LC-ωPBE predicts that AsLi₂S₄Tl (space group I4̄2m, No. 121) has a calculated E_g^dir of 7.109 eV. vdW-DF-cx predicts that LiN₂V (space group I4̄2d, No. 122) has a calculated E_g^dir of 1.744 eV. BEEF-vdW predicts that Cl₂HK (space group R3̄m, No. 166) (keeping the TlHCl₂ lattice) has a calculated E_g^dir of 4.877 eV. hybrid DFT (HSE06) gives Al₂CaO₆Zr (space group R3, No. 146) a calculated E_g^dir of 6.119 eV. DFT-LDA predicts that Al₂CO (space group R3̄m, No. 166) (under biaxial strain of +1% in the (112̄0) plane) has a calculated E_g^dir of 0.543 eV. evGW0@r²SCAN predicts that CSi (space group P6̄m2, No. 187) (uniaxial strain ∥ [0001]: -3%, transverse dimensions constant) has a calculated E_g^dir of 2.732 eV. As measured, unstrained CSi (cubic, F-43m) has a smallest direct gap of 6.0 eV (300 K). r²SCANh+SOC predicts that MgGa2HfO6 (space group R3) (-1.2% uniaxial strain along [11-20]) has a calculated E_g^dir of 5.312 eV. mBJ gives PRbSn (space group R3m, No. 160) a calculated E_g^dir of 1.640 eV. evGW0@r²SCAN gives HgILiSe (space group R3m, No. 160) a calculated E_g^dir of 0.955 eV. DFT (r2SCAN) gives AgTlTe (space group Pnma) a calculated E_g^dir of 0.985 eV. revTPSS gives K3TaSeTe3 (space group R3m) (+2.4% uniaxial strain along [1-100], other dimensions held) a calculated E_g^dir of 1.514 eV. DD-r²SCANH+SOC gives Ca₃PbSn₂Te₆ (space group C2/m, No. 12) a calculated E_g^dir of 0.197 eV. HSE06+D3 gives 1T-HfSe₂ (sheared by +4.5% between the [11̄00] and [0001] axes) a calculated E_g^dir of 2.197 eV, a strain energy per atom of 0.902 meV atom⁻¹ and a shearing stress (τ) of 0.229 GPa. When unstrained HfSe2 (1T, P-3m1) is measured, the smallest direct gap is 2.02 eV (reflectivity). r²SCAN50 predicts that MgSO4 (space group Cmcm) (at 5 GPa) has a calculated E_g^dir of 12.13 eV. DFT (r2SCAN) predicts that In₂O₃S₃Si₂ (space group P1, No. 1) (uniaxial strain ∥ [001]: +2%, transverse dimensions constant) has a calculated E_g^dir of 2.192 eV. hybrid DFT (HSE06) predicts that Cd2Zn6S5Se3 (space group P3m1) has a calculated E_g^dir of 1.853 eV and a hole conductivity effective mass (directional harmonic mean) of 0.463 m_e. HSEsol gives GeN₂Na₂ (space group I4/mmm, No. 139) (under biaxial strain of -1.5% in the (100) plane) a calculated E_g^dir of 1.597 eV, a strain energy per atom of 3.098 meV atom⁻¹ and a ⟨σ_∥⟩ (tension positive) of -2.105 GPa. GFN1-xTB (tight binding) gives AlB₃N₄ (space group P4̄m2, No. 115) (6 GPa) a calculated E_g^dir of 2.357 eV. DFT (PBEsol) predicts that O₆Sc₃Y (space group R3̄, No. 148) has a calculated E_g^dir of 4.153 eV. CAM-B3LYP predicts that Ag₂Mg₂P₄Sr₃ (space group P3̄m1, No. 164) (under biaxial strain of +1% in the (101̄0) plane) has a calculated E_g^dir of 3.696 eV, a strain energy per atom of 1.497 meV atom⁻¹ and a ⟨σ_∥⟩ (tension positive) of 1.197 GPa. HISS+SOC predicts that ordered Ge₀.₂₅Si₀.₇₅ (space group I4̄2d, No. 122) has a calculated E_g^dir of 1.426 eV. hybrid DFT (HSE06) predicts that Br₆NiSr (space group R3̄m, No. 166) (keeping the RaNiBr₆ lattice) (remark: doubtful) has a calculated E_g^dir of 0.690 eV. DFT-LDA gives O₄Pb₃Zn (space group Pmm2, No. 25) a calculated E_g^dir of 1.929 eV. WC predicts that zinc-blende BP (space group F-43m) (+2% uniaxial strain along [110]) has a calculated E_g^dir of 3.162 eV. As measured, BP (F-43m) has a smallest direct gap of 4.25 eV (film, photo- and electroreflectance).